Simulation summary

AlIn5Sb6 [P31m]; PBEsol+D3(BJ); computed band gap 0.00 eV
Ag2SbGaSe4 [#42]; GGA-PBEsol (remark: doubtful: it relaxed to a cell whose proportions differ from the given one's by over 8%); energy relative to the I-4 order -23.07 meV/atom
Ne [#225]; rVV10; computed smallest direct gap 11.75 eV [expt.: Ne (Fm-3m): band gap = 21.58 eV (at an unstated temperature, by optical transmission, on a film)]
A15 V3Au, -0.75% equibiaxial strain in (111); r2SCAN meta-GGA; density of states within about 0.2 eV of the Fermi level 1.588 states/eV per atom; energy relative to the unstrained cell 1.301 meV/atom; mean in-plane stress, positive in tension -1.880 GPa
SeO2 [P42/mbc]; PET-OMAD-S+D3(BJ) (machine-learned potential); volume 14.0 Å³/atom [expt.: volume = 14.65 Å³/atom (173 K, diffraction)]
Ca2MnI6 [#162], pressure: 0.5 GPa; CAM-B3LYP; computed band gap 6.73 eV
InGaAl8As4P6 [#6]; GGA-PBEsol; volume 21.8 Å³/atom
BaSr3Pd [#107]; WC; volume 41.8 Å³/atom
GdSn [#221]; MACE-MPA-0 (machine-learned potential); volume 28.3 Å³/atom
orthopyroxene MgGeO3, -2.25% equibiaxial strain in (001); HSE06 hybrid DFT (remark: without LO-TO splitting); highest zone-center phonon 943 cm-1 [expt.: unstrained MgGeO3 (Pbca): highest zone-centre phonon = 903 cm⁻¹ (powder, micro-Raman spectroscopy)]
Ta2WVSe8 [#156]; PBEsol+DMFT; largest lasting moment of a d shell in the paramagnet 0.672 μB; largest instantaneous moment of a d shell 1.906 μB; mass enhancement of the quasiparticles 1.268
Heusler Ni2CuSn; DFT-LDA (remark: doubtful: it includes the strain energy of another functional's geometry); formation energy -0.06 eV/atom
AuAg2SnBi [#156]; HSE06 hybrid DFT; density of states within about 0.2 eV of the Fermi level 0.388 states/eV per atom
K2ZnCl2Br2 [#139]; GGA-PBEsol; volume 27.6 Å³/atom
CaHgAl4Ge2 [#166]; HSE06 hybrid DFT (remark: doubtful: it includes the strain energy of another functional's geometry); formation energy -0.21 eV/atom
Ba4AlInSn2Sb2 [#6]; PET-OMAD-S (machine-learned potential); shear modulus (Hill average) 15.14 GPa; Young's modulus (Hill average) 38.35 GPa; Poisson's ratio (Hill average) 0.266; longitudinal speed of sound in a polycrystal 2.962 km/s; transverse speed of sound in a polycrystal 1.672 km/s; elastic Debye temperature 167.8 K
LiZnBN2 [#119]; r²SCAN+rVV10; volume 11.9 Å³/atom
Mn3Cr5Fe3Si5 [R3m], -3% biaxial strain in the (0001) plane; GGA-PBEsol (remark: doubtful: the cells may be in different spin or electronic states, so their differences needn't come from the stated change); density of states within about 0.4 eV of the Fermi level 0.901 states/eV per atom
Nb6C5As [#162]; r2SCAN meta-GGA; volume 12.3 Å³/atom
C4H7BrINS2 [#9]; r2SCAN meta-GGA (remark: doubtful); hole mass (harmonic mean over directions) 2.740 m_e
Hf3InN [#221]; DFT-LDA (remark: doubtful: it includes the strain energy of another functional's geometry); formation energy -0.94 eV/atom
Zr4VC4 [#87]; PET-OMat-S (machine-learned potential); shear modulus (Hill average) 119.4 GPa; Young's modulus (Hill average) 291.7 GPa; elastic constant C11 337.7 GPa; elastic constant C12 93.83 GPa; elastic constant C13 81.72 GPa; elastic constant C33 382.0 GPa
ZrP2O6H2 [P-3m1], -0.8% biaxial strain in the (0001) plane; HSE06+D3 (remark: doubtful); hole mass (harmonic mean over directions) 1.826 m_e
C2H8FN4O4P [#9], pressure: 4.5 GPa; PET-MAD-S 1.6+D3(BJ) (machine-learned potential); volume 7.8 Å³/atom [expt.: C2H8FN4O4P (Cc) at ambient pressure: volume = 9.40 Å³/atom (120 K, diffraction)]